First-principles data

With GGA-PBEsol, we obtain for C1 Hf1 N2 Zr2 (C2/m) a V/N of 12.0 Å³ per atom.
With SevenNet-0 (machine-learned potential), we obtain for ilmenite-type lithium tantalate (under +1.8% shear between [11-20] and [0001]) a strain-induced change in total energy of 0.188 meV/atom and a τ of 0.291 GPa.
With PET-OMat-S (machine-learned potential), we obtain for Cr1 Hf1 N2 (P4/mmm) a minimum optical phonon frequency ω_min at the Γ point (imaginary modes negative) of 115.8 cm^-1.
With LDA, we obtain for S5 Se3 Sn4 (R3m) (-1.5% [1-100] uniaxial strain) a strain-induced change in total energy of 1.274 meV/atom and a uniaxial stress (tension positive) of -1.154 GPa.
With r²SCAN, we obtain for Cu3Au-type NaPb3 a near-Fermi-level density of states (DOS, window half-width ≈ 0.2 eV) of 0.483 states/eV per atom.
With WC, we obtain for Ga1 Zn5 (P-6m2) (-4.5% [1-100] uniaxial strain) a uniaxial stress (tension positive) of -6.887 GPa.
With r²SCAN+D3(BJ), we obtain for C2 Mn1 O6 (P2_1/c) (AFM stacking of FM (001) layers) a magnetic moment per atom of 0.00 Bohr magnetons per atom.
Calculations on 2H-silicon carbide (P6_3mc) (under biaxial strain of -1.5% in the (0001) plane) with Vashishta (force field) (remark: without LO-TO splitting) yield a highest optical phonon frequency at Γ of 1028 cm^-1. Experimentally, unstrained SiC (3-layer polytype, F-43m) has a highest zone-centre phonon of 795 cm⁻¹ (Raman).
With r²SCAN+D3(BJ), we obtain for ZrSe3 (P21/m) (+2% uniaxial strain along [010], other dimensions held) a strain-induced change in total energy of 3.720 meV/atom and a uniaxial stress (tension positive) of 2.510 GPa.
Calculations on O8 Ti1 Zr3 (P2/m) with GGA-PBEsol yield an enthalpy of formation of -3.34 eV per atom.
Calculations on Ca1 S1 Sr1 Te1 (R3m) (-1% [0001] uniaxial strain) with HSE06@PBE yield a calculated energy band gap of 2.46 eV.
With r²SCAN, we obtain for F5 Fe1 K1 Ni1 (Imma) a highest spin magnetic moment among all atomic sites of 3.980 μB.
With LDA, we obtain for Mg4 S2 Se1 Te1 (P3m1) a hole eff. mass (directional harmonic avg.) of 0.440 m_0.
Calculations on Lu1 Ru5 (P6/mmm) with GGA-PBE (remark: doubtful) yield a magnetic moment per atom of 0.28 Bohr magnetons per atom.
Calculations on TiNbVSi6 (P2) with r²SCAN yield an enthalpy of formation of -0.49 eV per atom.
With r²SCAN, we obtain for Al1 C3 Si1 Ti5 (R3m) (keeping the Hf5AlSiC3 lattice) a calculated energy band gap of 0.00 eV.
Calculations on Ge2 Pd1 Pt1 (Pmn2_1) (at a pressure of 7.5 GPa) with SCAN yield a near-Fermi-level density of states (DOS, window half-width ≈ 0.2 eV) of 0.232 states/eV per atom.
With vdW-DF-C09, we obtain for Cr1 S4 V1 (P-6m2) a V/N of 15.9 Å³ per atom.
Calculations on C15 TiCo2 (Fd-3m) with GGA-PBE yield a theoretical density of 7.446 g/cm³, a mean nearest-neighbor separation of 2.491 Å, an a of 6.662 Å and an average distance from the Ti site to its 16 nearest neighbors of 2.793 Å. Experimentally, it has a = 6.706 Å (TiCo2(c), cubic).
With GGA-PBEsol, we obtain for AgZn2GaO4 (P2/m) (at 6 GPa) an a of 5.314 Å, a b-axis length of 2.917 Å, a c of 6.217 Å, a theoretical density of 7.122 g/cm³, a mean nearest-neighbor separation of 1.988 Å and a shortest O–X distance (X in the first shell) of 1.952 Å.
Calculations on a 2D form of S4 Sn1 Zr1 (uniaxial strain εyy = +2%, y in-plane and ⊥ shortest lattice vector) with MACE-MPA-0 (machine-learned potential) yield a minimum optical phonon frequency ω_min at the Γ point (imaginary modes negative) of 47.37 cm^-1.
With MS2, we obtain for iridium monosilicide (IrSi) (F-43m) (at a pressure of 12 GPa) a V/N of 17.5 Å³ per atom. Measurements on IrSi (Pnma) at ambient pressure find a volume of 13.99 Å³/atom (diffraction).
Calculations on TiWAl4 (Amm2) (-1% uniaxial strain along [001]) with EAM (force field) yield a V/N of 17.1 Å³ per atom.
With WC, we obtain for Al1 Cs1 S2 (Fd-3m) an enthalpy of formation of -1.09 eV per atom.
With GGA-PBE, we obtain for O6 Sr2 Ti1 Zr1 (Amm2) (initial space group Cm) an enthalpy of formation of -3.18 eV per atom.
Calculations on B2 Co1 Fe1 (Amm2) (+1% [100] uniaxial strain) with GGA-PBE yield a calculated energy band gap of 0.00 eV.
Calculations on KLaNb2Se6 (P4/mmm) with GGA-PBE (remark: doubtful) yield a near-Fermi-level density of states (DOS, window half-width ≈ 0.2 eV) of 0.501 states/eV per atom.
Calculations on zinc metastannate (ZnSnO3) (R3m) with SevenNet-l3i5+D3(BJ) (machine-learned potential) yield a bulk elastic modulus of 152 GPa.
Calculations on As1 In3 P1 Sb1 (Imm2) (under biaxial strain of +1.5% in the (001) plane) with GGA-PBE yield a largest As–ligand distance in the first coordination shell of 2.698 Å and a (001) out-of-plane strain of -1.651 %.
Calculations on Co1 Mn3 Te4 (C2/m) with MACE-MPA-0 (machine-learned potential) yield a minimum optical phonon frequency ω_min at the Γ point (imaginary modes negative) of 47.00 cm^-1.
Calculations on Al3 Nb1 O7 (Cmmm) with GGA-PBE yield a V/N of 10.7 Å³ per atom.
Calculations on Mn2 Ni3 Pt3 (P4mm) with MACE-MPA-0 (machine-learned potential) yield a Hill-averaged shear modulus GH of 95.33 GPa, a Young's modulus E in the Hill approximation of 248.2 GPa, a stiffness matrix element C11 of 301.3 GPa, a stiffness matrix element C12 of 163.6 GPa, a stiffness matrix element C13 of 166.7 GPa and a stiffness matrix element C33 of 283.9 GPa.